DFT results

Crystal	Symmetry	Case	Functional	Result	experiment
rhombohedral CaLa$_{2}$PbO$_{6}$	No. 148	-	r2SCAN	elastic stiffness coefficient c$_{13}$ 36.90 GPa; elastic stiffness coefficient c$_{33}$ 115.7 GPa; elastic stiffness coefficient c$_{44}$ 39.68 GPa; Poisson's ratio (Voigt–Reuss–Hill average) 0.269; longitudinal acoustic velocity (polycrystalline average) 4.769 km s⁻¹; S-wave velocity of the polycrystalline material 2.680 km s⁻¹	-
tetragonal InAl$_{4}$P$_{2}$As$_{3}$	No. 119	-	HSE06	elastic stiffness coefficient c$_{13}$ 57.84 GPa; elastic stiffness coefficient c$_{33}$ 115.4 GPa; elastic stiffness coefficient c$_{44}$ 54.47 GPa; Poisson's ratio (Voigt–Reuss–Hill average) 0.267; Vickers hardness predicted by an empirical model 6.476 GPa; longitudinal acoustic velocity (polycrystalline average) 6.040 km s⁻¹	-
tetragonal AgSc$_{2}$AsSe$_{2}$	No. 119	-	PBEsol	elastic stiffness coefficient c$_{13}$ 52.33 GPa; elastic stiffness coefficient c$_{33}$ 55.16 GPa; elastic stiffness coefficient c$_{44}$ 7.15 GPa; Poisson's ratio (Voigt–Reuss–Hill average) 0.444; longitudinal acoustic velocity (polycrystalline average) 3.819 km s⁻¹; S-wave velocity of the polycrystalline material 1.209 km s⁻¹	-
tetragonal NiCoSi	No. 129	on the lattice of RuCoSi	PBEsol	elastic stiffness coefficient c$_{13}$ 133.0 GPa; elastic stiffness coefficient c$_{33}$ 249.6 GPa; elastic stiffness coefficient c$_{44}$ 5.86 GPa; largest single-site spin moment (m$_{max}$) 0.349 μ_B; Poisson's ratio (Voigt–Reuss–Hill average) 0.426	-
Cu<sub>3</sub>K<sub>2</sub>P<sub>2</sub>Rb	No. 166	-	PBEsol	elastic stiffness coefficient c$_{13}$ 21.86 GPa; elastic stiffness coefficient c$_{33}$ 54.72 GPa; elastic stiffness coefficient c$_{44}$ 19.28 GPa; Poisson's ratio (Voigt–Reuss–Hill average) 0.280; longitudinal acoustic velocity (polycrystalline average) 3.650 km s⁻¹; S-wave velocity of the polycrystalline material 2.019 km s⁻¹	-
tetragonal Y$_{2}$ZnAl	No. 123	-	PBEsol	elastic stiffness coefficient c$_{13}$ 54.89 GPa; elastic stiffness coefficient c$_{33}$ 97.78 GPa; elastic stiffness coefficient c$_{44}$ 63.38 GPa; Poisson's ratio (Voigt–Reuss–Hill average) 0.248; longitudinal acoustic velocity (polycrystalline average) 4.933 km s⁻¹; S-wave velocity of the polycrystalline material 2.857 km s⁻¹	-
MgAg2HfSe4	I-4	-	PBEsol	elastic stiffness coefficient c$_{13}$ 48.95 GPa; elastic stiffness coefficient c$_{33}$ 63.21 GPa; elastic stiffness coefficient c$_{44}$ 11.59 GPa; Poisson's ratio (Voigt–Reuss–Hill average) 0.414; longitudinal acoustic velocity (polycrystalline average) 3.384 km s⁻¹; S-wave velocity of the polycrystalline material 1.296 km s⁻¹	-
3R-NbS$_{2}$	-	-	r2SCAN+D3(BJ)	elastic stiffness coefficient c$_{13}$ 7.69 GPa; elastic stiffness coefficient c$_{33}$ 51.56 GPa; elastic stiffness coefficient c$_{44}$ 10.66 GPa; Poisson's ratio (Voigt–Reuss–Hill average) 0.270	-
tetragonal V$_{2}$CrCu	No. 123	-	HISS	elastic stiffness coefficient c$_{13}$ 174.3 GPa; elastic stiffness coefficient c$_{33}$ 333.9 GPa; elastic stiffness coefficient c$_{44}$ 74.94 GPa; Poisson's ratio (Voigt–Reuss–Hill average) 0.353; longitudinal acoustic velocity (polycrystalline average) 6.598 km s⁻¹; S-wave velocity of the polycrystalline material 3.147 km s⁻¹	-
hexagonal CaAuAs	No. 187	-	PBEsol	elastic stiffness coefficient c$_{13}$ 25.63 GPa; elastic stiffness coefficient c$_{33}$ 78.74 GPa; elastic stiffness coefficient c$_{44}$ 20.24 GPa; Poisson's ratio (Voigt–Reuss–Hill average) 0.321; longitudinal acoustic velocity (polycrystalline average) 3.675 km s⁻¹; S-wave velocity of the polycrystalline material 1.886 km s⁻¹	-
tetragonal Al$_{3}$PAs$_{2}$	No. 119	-	PBEsol	elastic stiffness coefficient c$_{13}$ 58.23 GPa; elastic stiffness coefficient c$_{33}$ 113.4 GPa; elastic stiffness coefficient c$_{44}$ 53.70 GPa; Poisson's ratio (Voigt–Reuss–Hill average) 0.272; Vickers hardness predicted by an empirical model 6.260 GPa; longitudinal acoustic velocity (polycrystalline average) 6.348 km s⁻¹	-
tetragonal Pt$_{3}$In	No. 139	-	SOGGA	elastic stiffness coefficient c$_{13}$ 212.2 GPa; elastic stiffness coefficient c$_{33}$ 288.6 GPa; elastic stiffness coefficient c$_{44}$ 82.39 GPa; Poisson's ratio (Voigt–Reuss–Hill average) 0.378; longitudinal acoustic velocity (polycrystalline average) 4.153 km s⁻¹; S-wave velocity of the polycrystalline material 1.838 km s⁻¹	-
TiTaNb	P3m1	-	PBEsol	elastic stiffness coefficient c$_{13}$ 121.1 GPa; elastic stiffness coefficient c$_{33}$ 267.4 GPa; elastic stiffness coefficient c$_{44}$ 48.90 GPa; Poisson's ratio (Voigt–Reuss–Hill average) 0.365; longitudinal acoustic velocity (polycrystalline average) 4.747 km s⁻¹; S-wave velocity of the polycrystalline material 2.186 km s⁻¹	-
tetragonal Ba$_{2}$Fe$_{2}$OSe$_{2}$Cl$_{2}$	No. 139	-	r2SCAN	elastic stiffness coefficient c$_{13}$ 32.54 GPa; elastic stiffness coefficient c$_{33}$ 82.21 GPa; elastic stiffness coefficient c$_{44}$ 29.22 GPa; largest single-site spin moment (m$_{max}$) 3.525 μ_B; Poisson's ratio (Voigt–Reuss–Hill average) 0.340	-
TaP	P63/mmc	-	LDA	elastic stiffness coefficient c$_{13}$ 31.38 GPa; elastic stiffness coefficient c$_{33}$ 484.6 GPa; elastic stiffness coefficient c$_{44}$ 28.36 GPa; Poisson's ratio (Voigt–Reuss–Hill average) 0.389	-
tetragonal Al$_{2}$SnTe	No. 122	on the lattice of Al2SnSe	PBEsol	elastic stiffness coefficient c$_{13}$ 64.16 GPa; elastic stiffness coefficient c$_{33}$ 96.40 GPa; elastic stiffness coefficient c$_{44}$ 29.52 GPa; Poisson's ratio (Voigt–Reuss–Hill average) 0.363; longitudinal acoustic velocity (polycrystalline average) 4.735 km s⁻¹; S-wave velocity of the polycrystalline material 2.194 km s⁻¹	-
trigonal CaSnSeO$_{6}$	No. 149	-	PBEsol	elastic stiffness coefficient c$_{13}$ 53.58 GPa; elastic stiffness coefficient c$_{33}$ 118.1 GPa; elastic stiffness coefficient c$_{44}$ 43.31 GPa; Poisson's ratio (Voigt–Reuss–Hill average) 0.287; longitudinal acoustic velocity (polycrystalline average) 6.063 km s⁻¹; S-wave velocity of the polycrystalline material 3.311 km s⁻¹	-
rhombohedral InSb	No. 160	on the lattice of BiSb	PBEsol	elastic stiffness coefficient c$_{13}$ 17.53 GPa; elastic stiffness coefficient c$_{33}$ 32.69 GPa; elastic stiffness coefficient c$_{44}$ 14.14 GPa; Poisson's ratio (Voigt–Reuss–Hill average) 0.290; longitudinal acoustic velocity (polycrystalline average) 2.493 km s⁻¹; S-wave velocity of the polycrystalline material 1.355 km s⁻¹	unstrained InSb (F-43m): Poisson's ratio 0.298 (isotropic average of measured elastic constants), longitudinal speed of sound 3.59 km/s (293 K), transverse speed of sound 1.91 km/s (293 K)
tetragonal WRhNi$_{2}$	No. 123	-	r2SCAN	elastic stiffness coefficient c$_{13}$ 232.3 GPa; elastic stiffness coefficient c$_{33}$ 332.1 GPa; elastic stiffness coefficient c$_{44}$ 141.0 GPa; Poisson's ratio (Voigt–Reuss–Hill average) 0.352; longitudinal acoustic velocity (polycrystalline average) 5.459 km s⁻¹; S-wave velocity of the polycrystalline material 2.606 km s⁻¹	-
rhombohedral AuAlSe$_{2}$	No. 166	-	PBEsol	elastic stiffness coefficient c$_{13}$ 44.13 GPa; elastic stiffness coefficient c$_{33}$ 281.6 GPa; elastic stiffness coefficient c$_{44}$ 7.09 GPa; Poisson's ratio (Voigt–Reuss–Hill average) 0.362	-
CsKCa2As2	P4mm	-	PBEsol	elastic stiffness coefficient c$_{13}$ 15.79 GPa; elastic stiffness coefficient c$_{33}$ 36.27 GPa; elastic stiffness coefficient c$_{44}$ 3.70 GPa; optical transition energy (median) 3.646 eV; Poisson's ratio (Voigt–Reuss–Hill average) 0.324; longitudinal acoustic velocity (polycrystalline average) 3.281 km s⁻¹	-
Rb2SCl4Br2	I4/mmm	-	HSE06	elastic stiffness coefficient c$_{13}$ 8.00 GPa; elastic stiffness coefficient c$_{33}$ 17.56 GPa; elastic stiffness coefficient c$_{44}$ 7.41 GPa; Poisson's ratio (Voigt–Reuss–Hill average) 0.259; longitudinal acoustic velocity (polycrystalline average) 2.521 km s⁻¹; S-wave velocity of the polycrystalline material 1.439 km s⁻¹	-
tetragonal UAsSe	No. 129	-	r2SCAN	elastic stiffness coefficient c$_{13}$ 48.11 GPa; elastic stiffness coefficient c$_{33}$ 129.2 GPa; elastic stiffness coefficient c$_{44}$ 50.42 GPa; largest single-site spin moment (m$_{max}$) 2.539 μ_B; Poisson's ratio (Voigt–Reuss–Hill average) 0.251; longitudinal acoustic velocity (polycrystalline average) 3.980 km s⁻¹	ordered moment 1.5 μB (ZrSiS type, for U)
rhombohedral LaCdPS	No. 166	-	PBEsol	elastic stiffness coefficient c$_{13}$ 44.36 GPa; elastic stiffness coefficient c$_{33}$ 98.57 GPa; elastic stiffness coefficient c$_{44}$ 30.69 GPa; Poisson's ratio (Voigt–Reuss–Hill average) 0.315; longitudinal acoustic velocity (polycrystalline average) 4.364 km s⁻¹; S-wave velocity of the polycrystalline material 2.269 km s⁻¹	-